MoSe₂, 2D sheet, ε_biax = +1.5% in plane / r2SCAN meta-GGA (remark: doubtful) / hole effective mass mh* harmonically averaged over directions: 0.560 m_0
ordered Hf₀.₂₅Zr₀.₇₅O₂ (space group No. 115), -3% [110] uniaxial strain / DFT (PBEsol) / energy relative to the unstrained structure: 13.99 meV/atom / σ (uniaxial, tension positive): -13.31 GPa
SmLa (space group P4/mmm) / DFT (PBE) / net spin moment: 3.21 μB/atom
LuIn₂Ga (space group No. 123), +1.6% [100] uniaxial strain / SevenNet-0 (machine-learned potential) / volume per atom: 22.8 Å³/atom
CrMn2SbO6 (space group P21/c) / PBE+U / volume per atom: 11.1 Å³/atom; vs expt.: volume = 10.63 Å³/atom (300 K, diffraction)
TiMoGe (space group No. 189) / DFT-LDA (remark: doubtful: it includes the strain energy of another functional's geometry) / ΔEf: -0.45 eV atom⁻¹
ordered MoS₀.₅Se₁.₅ (space group No. 156) / PBE+D3(BJ) (remark: without LO-TO splitting) / highest Γ-point phonon frequency: 432 cm^-1
HfZr4CN4 (space group R-3m), +1.5% uniaxial strain along [0001] / DFT (PBE) / electronic DOS in a window of about ±0.2 eV centered on the Fermi energy: 0.296 states/eV per atom
Sb₂ScAlO₆ (space group No. 25) / DFT-LDA / me*: 0.31 m_0
Mg5Zn2O7 (space group C2/m), +3% biaxial strain in the (100) plane, other dimensions held / rigid-ion Morse (force field) / energy relative to the unstrained structure: 20.02 meV/atom / mean in-plane stress σ∥ (positive = tensile): 10.55 GPa
CuZnSn₂O₆ (space group No. 146), external pressure of 8 GPa / PBE+D3 / net spin moment: 0.10 μB/atom
TiHfCN (space group No. 123), +1.6% [001] uniaxial strain / DFT (PBE) / volume per atom: 11.3 Å³/atom
ordered GaTe₀.₅Se₀.₅ (space group No. 160), -2.25% (0001) biaxial strain / DFT-LDA / energy relative to the unstrained structure: 9.154 meV/atom / mean in-plane stress σ∥ (positive = tensile): -2.498 GPa
Li₂HfMoO₆ (space group No. 146) / PET-OMAD-S (machine-learned potential) / elastic stiffness coefficient c44: 69.46 GPa / ν (Hill average): 0.241 / polycrystalline longitudinal sound velocity: 5.744 km s⁻¹ / transverse elastic wave velocity in the polycrystal: 3.357 km s⁻¹ / θD^el: 505.6 K
ordered Mg₀.₄Zn₀.₆O (space group No. 44) / DFT (PBEsol) / volume per atom: 11.9 Å³/atom
hcp Cu / PET-OMat-S (machine-learned potential) / volume per atom: 11.8 Å³/atom; vs expt.: Cu (Fm-3m): volume = 11.49 Å³/atom (180 K, diffraction)
GeSiCSn (space group No. 8) / r2SCAN meta-GGA (remark: doubtful: it includes the strain energy of another functional's geometry) / ΔEf: 0.41 eV atom⁻¹
SrCoGeO₄ (space group No. 62) / PBE+U / highest spin moment of any atom: 2.730 Bohr magnetons
Sr₂HfPbO₆ (space group No. 225) / MACE-MPA-0+D3(BJ) (machine-learned potential) (remark: without LO-TO splitting) / highest Γ-point phonon frequency: 794 cm^-1
Ni₂AuAlSb₂ (space group No. 160), -3.6% (0001) biaxial strain, out-of-plane dimension fixed / DFT (PBEsol) / electronic DOS in a window of about ±0.2 eV centered on the Fermi energy: 0.356 states/eV per atom / energy relative to the unstrained structure: 40.96 meV/atom / mean in-plane stress σ∥ (positive = tensile): -11.43 GPa
Zr₄TaNbMo₂N₈ (space group No. 42), +3% (001) biaxial strain / PET-MAD-S 1.6 (machine-learned potential) / energy relative to the unstrained structure: 33.84 meV/atom / mean in-plane stress σ∥ (positive = tensile): 16.03 GPa
delafossite CuInO₂ (space group No. 166) / PET-OMat-S (machine-learned potential) / volume per atom: 14.2 Å³/atom; vs expt.: volume = 13.60 Å³/atom (diffraction)
Ti₂WNiSi₄ (space group No. 6), +2.4% (001) biaxial strain / PET-OMat-S (machine-learned potential) / energy relative to the unstrained structure: 7.900 meV/atom / mean in-plane stress σ∥ (positive = tensile): 3.272 GPa
Cr₃Fe₃Sn₂ (space group No. 187), +1% [0001] uniaxial strain / DFT (PBE) / unit cell dimension a: 5.485 Å / c-axis lattice parameter: 4.391 Å / ρ: 8.141 g/cm^3 / mean nearest-neighbour distance: 2.468 Å / smallest first-neighbour distance of tin: 2.748 Å / longest Sn bond length in the first coordination shell: 2.867 Å
HgCd₂STe₂ (space group No. 156) / PET-OMat-S (machine-learned potential) (remark: without LO-TO splitting) / highest Γ-point phonon frequency: 243 cm^-1
PdNiAg₂ (space group No. 47), ferromagnetic (100) planes stacked antiferromagnetically / DFT (PBE) / highest spin moment of any atom: 0.002 Bohr magnetons / relative energy E_rel (FM-initialized state taken as zero): 4.02 meV per Ni atom
LuYZrTa (space group No. 25) / SevenNet-l3i5 (machine-learned potential) / lowest Γ-point phonon frequency excluding acoustic modes (imaginary reported as negative): 52.12 cm^-1
ordered Mg₀.₅Cd₀.₅Te (space group No. 122), +2% [001] uniaxial strain / DFT (PBEsol) / volume per atom: 33.9 Å³/atom
La₂FeAlO₆ (space group No. 225) / DFT (PBEsol) (remark: doubtful: the run may have ended in a false, metastable or unconverged electronic or spin state) / volume per atom: 11.3 Å³/atom
GaAlPAs (space group No. 160) / GFN1-xTB (tight binding) / volume per atom: 22.2 Å³/atom
TaB (space group No. 225) / rev-vdW-DF2 / volume per atom: 12.1 Å³/atom; vs expt.: TaB (Cmcm): volume = 11.21 Å³/atom (diffraction)
B₂NP (space group No. 156) / DFT (PBEsol) (remark: doubtful: it includes the strain energy of another functional's geometry) / ΔEf: -0.34 eV atom⁻¹